Computed values

Task: estimate the DFT (PBEsol) result for CuPt-ordered In₀.₅Al₀.₅P [R3m].
Answer: volume per atom 22.8 A^3/atom

Task: estimate the r2SCAN meta-GGA result for trigonal LaLuO₃ [P3m1] (-1% (0001) biaxial strain).
Answer: strain energy per atom 2.924 meV atom⁻¹ and average in-plane stress (σxx + σyy)/2 (tensile > 0) -2.963 GPa

Task: estimate the DFT (PBEsol) result for MgZnO2 [P4mm] (-1.5% uniaxial strain along [001]).
Answer: average Poisson strain 0.492 %

Q: What does r2SCAN meta-GGA give for sinoite (N₂OSi₂) (-3% (001) biaxial strain)?
A: The computed smallest direct gap is 6.150 eV.

Task: estimate the WC result for monoclinic C₃Ta₂Zr [C2/m] (C2/m ordered phase, 50% dissimilar pairs).
Answer: DOS near EF (about ±0.4 eV) 0.295 states/eV per atom

Q: What does GFN1-xTB (tight binding) give for cubic S₃W [Pm3̄m] (+2.4% (111) biaxial strain)?
A: The softest optical mode frequency at q = 0 (negative if unstable) is -81.56 cm⁻¹.

Q: What does EAM (force field) give for rhombohedral FePt [R3̄m] (remark: not the ground state)?
A: The volume per atom is 13.1 A^3/atom.
When FePt (P4/mmm) is measured, the volume is 13.80 Å³/atom (diffraction).

Task: estimate the HSEsol result for LaSc2N3 [P-3m1] (remark: doubtful: the step to a band edge, which was taken from another method's bands, may not hold here).
Answer: computed electronic band gap 0.41 eV

Task: estimate the DFT (PBEsol) result for tetragonal AsLi₂PPb [P4mm].
Answer: DOS near EF (about ±0.2 eV) 0.396 states/eV per atom

Q: What does DFT-LDA give for orthorhombic B₄Cr₃Ga [Pmmm] (+3.6% biaxial strain in (001), no Poisson relaxation)?
A: The computed electronic band gap is 0.00 eV.

Task: estimate the WC result for hexagonal CNb [P6̄m2] (remark: doubtful: it includes the strain energy of another functional's geometry).
Answer: formation energy from the elements -0.21 eV per atom
In the lab, CNb (Fm-3m) shows a formation enthalpy of -33.2 kcal/mol (298 K).

Task: estimate the DFT (PBEsol) result for rhombohedral BaO₃Ti (-1.5% [0001] uniaxial strain).
Answer: volume per atom 12.7 A^3/atom
As measured, unstrained BaO3Ti (R3m) has a volume of 12.85 Å³/atom (diffraction).

Task: estimate the WC result for orthorhombic CdSSeZn [Pmm2] (-1.6% [001] uniaxial strain).
Answer: computed electronic band gap 0.76 eV
Measurements on Cd0.5Zn0.5S0.5Se0.5 (wurtzite, P63mc) find a band gap of 2.45 eV (film, 300 K, optical transmission).

Task: estimate the DFT (PBEsol) result for tetragonal Sc₂CH₂ [I4̄m2].
Answer: conduction-band effective mass 2.04 m_0

Task: estimate the PBE+D3(BJ) result for TaNBr [P-3m1] (+3% biaxial strain in the (0001) plane).
Answer: volume per atom 18.1 A^3/atom

Task: estimate the EAM (force field) result for Pt3Al [Pm-3m].
Answer: volume per atom 15.0 A^3/atom